DFT results

Formula  Symmetry  System  Method  Remark  Atomic volume [Å^3/atom]  expt.
Zn3STe2  P1  -  r2SCAN meta-GGA  -  23  -
MgCd2Zn2O5  P1  Cm order  HSE06 hybrid DFT  -  14  -
Mn2FeGe3  Cmmm  -  HSE06 hybrid DFT  doubtful  17  -
tetragonal AlNi4Y2Ge3  P-4m2  +3% uniaxial strain along [100]  DFT (PBEsol)  -  16  -
tetragonal SiGeS4  I-4  -2% biaxial strain in the (100) plane  SevenNet-l3i5 (machine-learned potential)  -  24  -
wurtzite HgTe  P63mc  -  WC  -  35  HgTe (F-43m): volume = 33.85 Å³/atom (diffraction)
monoclinic PdZr3Si3  C2/m  -  r2SCAN meta-GGA  -  17  -
orthorhombic PbCs2Te2  Ibam  +2.4% biaxial strain in the (001) plane  HSE06 hybrid DFT  -  54  -